Computed values

We ran DFT-PBE on Al2O6SrZr (space group P4/mmm) and found that its theoretical smallest direct gap is 2.356 eV.
When stishovite (silicon(IV) oxide) is calculated with DFT-HSE06, the theoretical smallest direct gap is 7.466 eV. Experimentally, it has an optical gap of 8.75 eV (single crystal, 290 K, optical absorption threshold).
When Nb6W (space group Fmmm) (under uniaxial strain of -1.2% in the [100] direction) is calculated with DFT-PBEsol, the lattice constant a is 3.206 Å, the lattice constant b is 4.575 Å, the lattice constant c is 32.59 Å, the density is 10.30 g/cm³, the mean distance to the nearest neighbour is 2.778 Å and the shortest distance from W to its first shell of neighbours is 2.757 Å.
When Ta3W2C5 (space group Immm) (+1% biaxial strain in the (001) plane) is calculated with DFT-r2SCAN, the density of states within about 0.2 eV of the Fermi level is 0.397 states/eV per atom.
When Br2LaZr (space group R3m) (-0.5% biaxial strain parallel to (0001)) is calculated with PBE+D3(BJ), the volume is 29 Å³ per atom.
When monoclinic Ba2BiO6Ta is calculated with DFT-PBEsol (remark: doubtful: it includes the strain energy of another functional's geometry), the energy relative to the Fm-3m structure is -20.52 meV/atom.
When F2INa (space group R-3m) is calculated with PBE0, the theoretical band gap is 4.6 eV.
When α-nickel sulphide (+2.4% biaxial strain parallel to (11-20)) is calculated with DFT-PBEsol (remark: doubtful), the mean Fermi velocity is 3.342 10⁵ m/s.
When ZrTi2N3 (space group P-3m1) (+3% biaxial strain in the (0001) plane, other dimensions held) is calculated with DFT-PBEsol, the mean distance to the nearest neighbour is 2.193 Å, the shortest distance from Zr to its first shell of neighbours is 2.270 Å and the longest distance from Zr to its first shell of neighbours is 2.270 Å.
When Zr4SeTe7 (space group P3m1) is calculated with DFT-r2SCAN (remark: doubtful: it includes the strain energy of another functional's geometry), the formation energy is -1.0 eV per atom.
We ran WC on AlInN3Y (space group Imm2) (pressurized to 16 GPa) and found that its theoretical band gap is 1.7 eV.
When As2Se3 (space group C2/m) is calculated with PBE+D3(BJ), the volume is 23 Å³ per atom. Experimentally, As2Se3 (C2/m) has a volume of 23.13 Å³/atom (diffraction).
We ran GW (G0W0@PBE) on W2SeTe3 (space group P3m1) (remark: doubtful) and found that its theoretical band gap is 0.9 eV.
We ran DFT-PBEsol on AlInO3 (space group P63/mmc) (-1% biaxial strain parallel to (0001)) and found that its volume is 11 Å³ per atom.
When carborundum (SiC) (space group P63/mmc) is calculated with PET-OMat-S (machine-learned potential) (remark: doubtful: it includes the strain energy of another functional's geometry), the formation energy is 0.3 eV per atom. In the lab, SiC (phase not stated) shows a formation enthalpy of -65.3 kJ/mol (298 K, marked uncertain).
When ZrTiN2 (space group R-3m) is calculated with DFT-r2SCAN (remark: doubtful: it includes the strain energy of another functional's geometry), the formation energy is -1.9 eV per atom.
We ran DFT-r2SCAN on O9Pb3TiZr2 (space group Amm2) (-4.5% biaxial strain parallel to (100)) and found that its theoretical smallest direct gap is 3.018 eV.
When HgScF4 (space group R-3m) is calculated with DFT-r2SCAN, the density of states within about 0.2 eV of the Fermi level is 0.150 states/eV per atom.
We ran PBE+D3 on BaCaMg4P4 (space group P2/m) and found that its volume is 23 Å³ per atom.
We ran PET-OMat-S (machine-learned potential) on ZrTiO4 (space group P-4m2) and found that its lowest optical phonon at the zone centre (negative if imaginary) is -140.8 cm⁻¹.
When Al2AsIn2P3 (space group Amm2) is calculated with DFT-PBE, the density is 3.884 g/cm³, the mean distance to the nearest neighbour is 2.456 Å, the lattice constant a is 4.089 Å, the lattice constant b is 8.151 Å, the lattice constant c is 11.58 Å and the mean distance from the In site to its 4 nearest neighbours is 2.581 Å.
We ran DFT-PBE on Al4NiY (space group Cmcm) and found that its lattice constant a is 4.062 Å, its lattice constant b is 15.40 Å and its lattice constant c is 6.630 Å.
When CMnOSi (space group Cm) (+1.5% biaxial strain parallel to (001)) is calculated with DFT-PBE, the electron effective mass is 1.61 electron masses.
When rutile-type zirconium(IV) oxide is calculated with GW (G0W0@PBE), the theoretical band gap is 5.1 eV. In the lab, ZrO2 (phase not stated) shows a band gap of 5.8 eV (gate oxide).